First-principles data

According to TM, monoclinic Au2Ge2BiSb in Pm, monoclinic (uniaxial strain ε = -1% along [001]) has a density of electronic states g(E) within roughly 0.2 eV on either side of the Fermi level of 0.447 states/eV per atom.

At the PBEsol level, rhombohedral NaAlTe2 in R-3m, rhombohedral (remark: doubtful) shows a ⟨ε∞⟩ of 8.982 and an orientationally averaged refractive index in the long-wavelength limit of 2.997.

According to SevenNet-0 (machine-learned potential), VIrMn in P63/mmc (remark: without LO-TO splitting) has a maximum zone-center phonon frequency (no LO-TO splitting) of 192 1/cm.

At the LDA level, cubic barium iron tantalate (Ba2FeTaO6) in Fm-3m, cubic (remark: not the ground state) shows a magnetic moment of 0.49 μB per atom.

According to SevenNet-l3i5 (machine-learned potential), tetragonal CaVO2H in P4/mmm, tetragonal (remark: not the ground state; doubtful: it relaxed to a cell whose proportions differ from the given one's by over 8%) has a compression modulus of 157 GPa.

In the lab, Ag3PS4 (Pmn21) shows an optical gap of 2.43 eV (at room temperature, by diffuse reflectance). According to DD-r²SCANH, tetragonal silver tetrathiophosphate (Ag3PS4) in I-42m, tetragonal has a computed direct gap Eg,dir of 2.724 eV.

At the PBEsol level, monoclinic Na2YBiTe4 in P2/m, monoclinic shows a compression modulus of 31 GPa.

According to r2SCAN, orthorhombic ruthenium monosilicide (RuSi) in Pnma, orthorhombic (remark: without LO-TO splitting) has a maximum zone-center phonon frequency (no LO-TO splitting) of 428 1/cm.

At the PET-MAD-S 1.6 (machine-learned potential) level, scheelite zirconium germanate shows a minimum optical phonon frequency ω_min at the Γ point (imaginary modes negative) of 164.5 1/cm.

According to BEEF-vdW, monoclinic K2CoF2Br2 in C2/m, monoclinic has an E_form of -1.93 eV per atom.

According to LAK, tetragonal La2CuGeAl6 in P4mm, tetragonal has a volume per atom of 20.6 Å³ per atom.

At the r2SCAN level, Na2SrPbI6 in R3 shows an average electron effective mass of 1.35 m_e.

According to HSE06, tetragonal Au3Al2 in I4/mmm, tetragonal (remark: doubtful: it includes the strain energy of another functional's geometry) has an E_form of -0.32 eV per atom.

According to HSE06+BSE, tetragonal LuGe2TaO8 in I-4, tetragonal (in the ScGe2TaO8 lattice) (remark: doubtful) has a binding energy of the first direct exciton of 0.761 eV, a photon energy of the first optically allowed exciton resonance of 4.524 eV and a refractive index at 589 nm including excitonic effects of 2.177.

At the MS2 level, CaHe2ZrF6 in Fm-3m shows a computed direct gap Eg,dir of 7.453 eV.

At the r2SCAN level, triclinic Hg2SiSeS3 in P1, triclinic shows an a-axis lattice constant of 5.508 Å, a unit-cell edge length b of 5.551 Å, a unit-cell parameter c of 6.714 Å, a density ρ of 5.933 g cm⁻³ and an average nearest-neighbor distance of 2.287 Å.